Calculated properties

Crystal & Space group & Method & Calculated energy band gap [eV] & experimental value \\
\hline
Ba$_{8}$Bi$_{4}$O$_{17}$ & Cm, no. 8 & hybrid DFT (HSE06) & 1.9 & - \\
Mg$_{3}$SbN & Pm$\bar{3}$m, no. 221 & hybrid DFT (HSE06) & 1.4 & Mg3SbN (Pm-3m): smallest direct gap 1.3 eV (film, 295 K, optical absorption onset) \\
BiMgVO5 & P21/c & r2SCAN+U & 3.5 & - \\
lithium niobite (LiNbO$_{2}$) & - & evGW0 & 2.5 & - \\